chromium dichloride (CrCl₂) (Pnnm, #58); r2SCAN; largest atomic moment: 3.40 μB; magnetisation: 0.00 T; lead of parallel spins over the best other order: -9 meV per magnetic atom [experiment: ordered moment = 3.86 μB (distorted rutile, for Cr)]
CeFe8Al4 (I4/mmm); r2SCAN; largest atomic moment: 2.77 μB; magnetisation: 1.16 T; size of the spin polarisation at Fermi level: 15 %
Br₁₂NiSc₇ (R-3, #148); r2SCAN+rVV10 (remark: the magnetic order is undecided); largest atomic moment: 0.50 μB; magnetisation: 0.02 T; lead of parallel spins over the best other order: 1 meV per magnetic atom
iron(III) arsenate (FeAsO₄) (I4₁md, #109); r2SCAN; largest atomic moment: 3.83 μB; magnetisation: 0.00 T; lead of parallel spins over the best other order: -139 meV per magnetic atom [experiment: FeAsO4 (P21/c): ordered moment = 4.01 μB (for Fe, 4.2 K, time-of-flight neutron powder diffraction)]
Li₂O₅V₂Zr (C2/c, #15); r2SCAN; largest atomic moment: 1.98 μB; magnetisation: 0.00 T; lead of parallel spins over the best other order: -297.3 meV per magnetic atom
FeLi₂O₄V (C222₁, #20); r2SCAN; largest atomic moment: 3.71 μB; magnetisation: 0.00 T; size of the spin polarisation at Fermi level: 0.0 %; lead of parallel spins over the best other order: -147 meV per magnetic atom
Mn₃MoO₆ (R3, #146); r2SCAN; largest atomic moment: 3.98 μB; magnetisation: 0.00 T; lead of parallel spins over the best other order: -50 meV per magnetic atom
Mn3Ru (Fm-3m); r2SCAN; largest atomic moment: 3.73 μB; magnetisation: 0.88 T; size of the spin polarisation at Fermi level: 13 %; lead of parallel spins over the best other order: -323.7 meV per magnetic atom
LiCrV2O4 (Cmmm); r2SCAN+U; largest atomic moment: 2.43 μB; magnetisation: 0.00 T; lead of parallel spins over the best other order: -193 meV per magnetic atom
CaMn₂N₂ (Immm, #71); r2SCAN; largest atomic moment: 3.15 μB; magnetisation: 0.00 T; lead of parallel spins over the best other order: -461.4 meV per magnetic atom
As₄Ba₂Fe₃Ni (P-1, #2); r2SCAN; largest atomic moment: 2.89 μB; magnetisation: 0.00 T; size of the spin polarisation at Fermi level: 0.0 %; lead of parallel spins over the best other order: -189 meV per magnetic atom
CrO₆Pu (P4₂/m, #84); r2SCAN+U (remark: the magnetic order is undecided); largest atomic moment: 1.60 μB; magnetisation: 0.16 T; lead of parallel spins over the best other order: 0.0 meV per magnetic atom
barite-type europous sulfate; r2SCAN (remark: the magnetic order is undecided); largest atomic moment: 6.79 μB; magnetisation: 1.06 T; lead of parallel spins over the best other order: 0.0 meV per magnetic atom
KBeSi (P-6m2); r2SCAN; largest atomic moment: 0.08 μB; magnetisation: 0.06 T; size of the spin polarisation at Fermi level: 20 %; lead of parallel spins over the best other order: 6.8 meV per magnetic atom
Co₂F₈Na (P-1, #2); r2SCAN+U (remark: the magnetic order is undecided); largest atomic moment: 2.98 μB; magnetisation: 0.40 T; lead of parallel spins over the best other order: 0.0 meV per magnetic atom
Fe₄Li₅O₈ (P1, #1); r2SCAN; largest atomic moment: 3.53 μB; magnetisation: 0.00 T; lead of parallel spins over the best other order: -225.9 meV per magnetic atom
MgNiFeO4 (Imma); r2SCAN+U; largest atomic moment: 3.46 μB; magnetisation: 0.32 T; size of the spin polarisation at Fermi level: 100 %; lead of parallel spins over the best other order: -52.4 meV per magnetic atom
F₄FeLi₂ (Pbam, #55); r2SCAN+U (remark: the magnetic order is undecided); largest atomic moment: 3.43 μB; magnetisation: 0.62 T; lead of parallel spins over the best other order: 0.0 meV per magnetic atom
Sr2CoGaO5 (Cc); r2SCAN+U; largest atomic moment: 2.84 μB; magnetisation: 0.00 T
As₂Fe₄Lu (P4₂/mnm, #136); r2SCAN; largest atomic moment: 2.77 μB; magnetisation: 1.18 T; size of the spin polarisation at Fermi level: 65 %; lead of parallel spins over the best other order: 58.7 meV per magnetic atom
PuPtZn (Imma); PBE; largest atomic moment: 5.08 μB; magnetisation: 0.00 T; size of the spin polarisation at Fermi level: 0.0 %; lead of parallel spins over the best other order: -3 meV per magnetic atom
NiO₇S₂ (C2, #5); r2SCAN+U; largest atomic moment: 1.76 μB; magnetisation: 0.00 T; lead of parallel spins over the best other order: -5 meV per magnetic atom
CdFeS₂ (I-42d, #122); r2SCAN+rVV10; largest atomic moment: 3.24 μB; magnetisation: 0.00 T
AgAsNiO₄ (R-3, #148); r2SCAN; largest atomic moment: 1.65 μB; magnetisation: 0.00 T; lead of parallel spins over the best other order: -6 meV per magnetic atom